Computed values

| Compound | Space group | System | expt. | Method | Remark | Electron affinity [eV] |
|---|---|---|---|---|---|---|
| AlTaO₄(100) | C2/m, no. 12 | 11.6 Å thick layer | - | HSE06@PBE | - | 2.93 |
| alpha-Bi₂Se₃ | - | ultrathin sheet, 1L | - | PBEsol+D3(BJ) | - | 4.86 |
| In₃Ga₂As₃Sb₂(11-20) | R3m, no. 160 | 4.4 Å thick layer | - | PBE | - | 3.75 |
| cubic CsO₄Cl(110) | - | 11.4 Å thick layer | - | PBE0@PBE | doubtful: the cells may differ in a second way, such as a distortion that only some of them made, so their differences needn't come from the stated change | 0.95 |
| Li₂ClF(110) | P4/mmm, no. 123 | 9.5 Å thick layer | - | PBEsol+D3(BJ) | doubtful: the cells may differ in a second way, such as a distortion that only some of them made, so their differences needn't come from the stated change | 0.44 |
| LiSi₂N₃(110) | Cmc2₁, no. 36 | 9.2 Å thick layer | - | PBEsol | - | 1.93 |
| MgScGaO4 | R3m | (11-20) surface, 4.9 Å film | - | PBE | - | 2.58 |
| rock-salt CaSe(001) | - | 8.8 Å thick layer | CaSe (Fm-3m): electron affinity = 2.32 eV (temperature dependence of conductivity and thermionic emission) | LDA | - | 2.89 |
| ordered Hf₀.₂₅Zr₀.₇₅Se₂ | P-3m1, no. 164 | ultrathin sheet, 2 monolayers | - | LDA | - | 5.49 |
| WSSe | - | neutral S vacancy (site 2 of 3) in a sheet, 27-atom cell | - | PW91 | doubtful | 4.38 |
| tetragonal scheelite BiVO₄(001) | I4₁/a, no. 88 | 8.7 Å thick layer | - | PBEsol | - | 5.27 |
| InAl₂Se₂S | - | ultrathin sheet | - | r2SCAN | doubtful | 3.76 |
| CdI2-type MnI₂ | - | ultrathin sheet, 1L | - | rev-vdW-DF2 | not the ground state | 4.61 |
| ZrTiSnSe₆ | - | ultrathin sheet | - | LDA | doubtful | 5.55 |
| Ta₂O₅(010) | Pmmn, no. 59 | 19.7 Å thick layer | Ta2O5 (phase not stated): electron affinity = 3.3 eV | PBE | - | 4.53 |
| Sc₂O₃(100) | C2/m, no. 12 | 22.5 Å thick layer | - | PBEsol | - | 2.78 |
| rutile SnO2 | P42/mnm | (001) surface, 8.0 Å film | SnO2 (P42/mnm): electron affinity = 4.8 eV | vdW-DF-cx | - | 5.96 |
| Ga₂NP(11-20) | P3m1, no. 156 | 5.3 Å thick layer | - | PBE+D3(BJ) | - | 4.29 |
| Zr₂O₂STe(100) | P2₁, no. 4 | 11.6 Å thick layer | - | LDA | - | 4.56 |
| zinc-blende AlAs | F-43m | (110) surface, 6.1 Å film | AlAs (F-43m): electron affinity = 3.5 eV (approximate value) | r2SCAN | - | 5.03 |
| wurtzite CdTe | P63mc | (11-20) surface, 11.7 Å film | CdTe (zinc blende, F-43m): electron affinity = 4.3 eV | PBE | - | 3.94 |
| HfSnS₄ | P2/m, no. 10 | ultrathin sheet, 2 monolayers | - | rev-vdW-DF2 | - | 6.52 |
| alpha-cristobalite SiO₂(001) | P4₁2₁2, no. 92 | 8.9 Å thick layer | SiO2 (amorphous): electron affinity = 0.9 eV (300 K, approximate) | HSE06@PBE | - | 4.03 |
| diamond cubic Si(110) | - | slab thickness 5.8 Å, H-passivated | - | r2SCAN | - | 3.30 |